r2SCAN gives 2H-barium nickelate [P6₃/mmc] a volume per atom of 13.2 Å3/atom. As measured, BaNiO3 (P63/mmc) has a volume of 13.20 Å³/atom (diffraction).
r2SCAN with HSE06 band edges gives Zr on Sc's site in ScNbO4 [Pnc2] (remark: further charges may be stable) a number of unpaired spins in charge state +1 of 0.00 and a number of unpaired spins in charge state 0 of 1.
r2SCAN gives a self-trapped electron polaron in TiLiF<sub>5</sub> [C2/c] an E<sub>ST</sub> of 1.35 eV, a level position below the CBM of 2.96 eV, a lattice deformation energy of 1.61 eV and an activation energy for hopping of 0.40 eV.
r2SCAN+rVV10 gives the (10-12) surface of AuBaSb [P6<sub>3</sub>/mmc] (top layer AuSb, then 2 Ba) a surface formation energy of 0.74 J m-2.
r2SCAN+rVV10 with HSE06 band edges gives the v<sub>H</sub> defect in C<sub>8</sub>H<sub>14</sub>ClGaN<sub>6</sub>S<sub>2</sub> [P-1] (2i position, fractional coordinates 0.22, 0.23, 0.76) a zero-phonon line for hole capture in charge state -1 of 1.88 eV, a Franck–Condon relaxation energy on hole trapping by the -1 charge state of 0.37 eV, an avg. phonon energy (h⁺ capture at q = -1) of 112 meV, a crossing-point barrier for nonradiative multiphonon hole capture by the center in charge state -1 of 1.52 eV, a luminescence band maximum for radiative capture of a hole by the defect with charge -1 of 1.50 eV and a free-to-bound emission linewidth at room temperature (hole capture in charge state -1) of 0.49 eV.
r2SCAN+rVV10 gives the (101) surface of In<sub>2</sub>CuAgSe<sub>4</sub> [I-4] (top layer Cu, then Se and Ag, from the bulk band edges) an E<sub>vac</sub> − E<sub>CBM</sub> of 5.20 eV.
r2SCAN with HSE06 band edges predicts that Ba3(AsO4)2 [R-3m] has a p-type doping limit above the VBM of 1.38 eV and a depth of the n-type pinning level below E<sub>C</sub> of 1.45 eV.
HSE06 predicts that a vacancy of Sb next to interstitial H in zinc-blende GaSb [F-43m] (remark: v_Sb–H_i can rearrange into a lower defect) has a metastable (2+/+) CTL above the VBM of 0.41 eV, a metastable (2+/+) CTL below the CBM of 0.35 eV, a metastable (+/0) CTL above the VBM of 0.07 eV and a metastable (+/0) CTL below the CBM of 0.69 eV.
HSE06 gives C on Ga's site next to F on N's site in wurtzite GaN [P63mc] (remark: shallow levels aren't counted) a highest stable charge state q<sub>max</sub> of 3 e and a lowest stable net charge of 0 e.
HSE06 predicts that the Ga<sub>Zn</sub>–Sn<sub>Ga</sub> pair in ZnGaInO<sub>4</sub> [P2/m] (ordered alloy) has a pair binding energy (Ga<sub>Zn</sub><sup>•</sup> + Sn<sub>Ga</sub><sup>•</sup> ⇌ (Ga<sub>Zn</sub>-Sn<sub>Ga</sub>)<sup>••</sup>, positive if bound) of -0.37 eV.
r2SCAN with HSE06 band edges gives the S<sub>Hg</sub> defect in ordered Hg<sub>0.5</sub>Zn<sub>0.5</sub>S [Pmn2<sub>1</sub>] (remark: further charges may be stable) an emission linewidth at room temperature for electron capture by the +1 charge state of 0.39 eV.
r2SCAN with HSE06 band edges predicts that the v<sub>S</sub> defect in GaPSeS<sub>3</sub> [P1] (site at 0.36 0.86 0.26, multiplicity 1, Wyckoff letter a) (remark: further charges may be stable) has a number of unpaired spins in charge state +2 of 0.00, a number of unpaired spins in charge state 0 of 0.00, a number of unpaired spins in charge state -1 of 1 and a number of unpaired spins in charge state -2 of 0.00.